Computed values

Within PET-OMAD-S (machine-learned potential), WC-type zirconium monosulfide is found to have an average volume per atom of 17 Å^3/atom. Experimentally, ZrS (P4/nmm) has a volume of 19.88 Å³/atom (diffraction).

Within r²SCAN+D3(BJ), H2Hg2O3 (P-3m1) (using the H2Cd2O3 cell parameters) (remark: without LO-TO splitting) is found to have a highest Γ-point phonon frequency of 3758 cm^-1.

B1 zinc sulfide was studied in r2SCAN, where its ρ_calc equals 4.990 g/cm3, its ⟨dNN⟩ equals 2.531 Å, its lattice parameter a equals 5.062 Å and its average of the 6 shortest interatomic distances from the S site equals 2.531 Å. As measured, ZnS (phase not stated) has a density of 4.09 g/cm³ (300 K).

Cu2HgGeSe2Te2 (Fmm2) was studied in optB86b-vdW, where its electronic density of states near the Fermi level (within about 0.2 eV) equals 0.100 states/eV per atom.

Within HSE06, Zn2Si (Fm-3m) (-1% biaxial strain parallel to (001)) is found to have an average volume per atom of 17 Å^3/atom.

germanium dioxide (Pna21) was studied in HSE06, where its theoretical bandgap equals 5.6 eV. As measured, GeO2 (rutile, P42/mnm) has a band gap of 4.68 eV.

CsKPdO2 (C2/m) was studied in PBEsol, where its theoretical minimum direct band gap equals 1.363 eV.

Al3P2Sb (I-4m2) was studied in SCAN0, where its theoretical bandgap equals 2.4 eV.

Within r²SCAN+rVV10, K2TlInI4 (P2/m) is found to have a hole effective mass (harmonic mean over directions) of 1.182 mₑ.

Within PBEsol, ordered ZnSe0.5S0.5 (P-4m2) ((4,4) superlattice) is found to have a lattice thermal conductivity κ⊥ (normal to c) at 300 K of 14.46 W/(m·K), a lattice thermal conductivity parallel to c (300 K) of 10.95 W/(m·K) and an isotropic average of the lattice thermal conductivity tensor at 300 K in the absence of isotopic disorder of 13.90 W/(m·K).

Ba2SrRuO6 (I4/m) (-0.5% biaxial strain parallel to (001)) was studied in r²SCAN+D3(BJ) (remark: not the ground state), where its electronic density of states near the Fermi level (within about 0.2 eV) equals 0.448 states/eV per atom, its near-EF spin polarization equals 100 % and its maximum spin magnetic moment on a single atom equals 1.197 μB.

Within r2SCAN, In3Al4As7 (R3m) is found to have an average volume per atom of 25 Å^3/atom.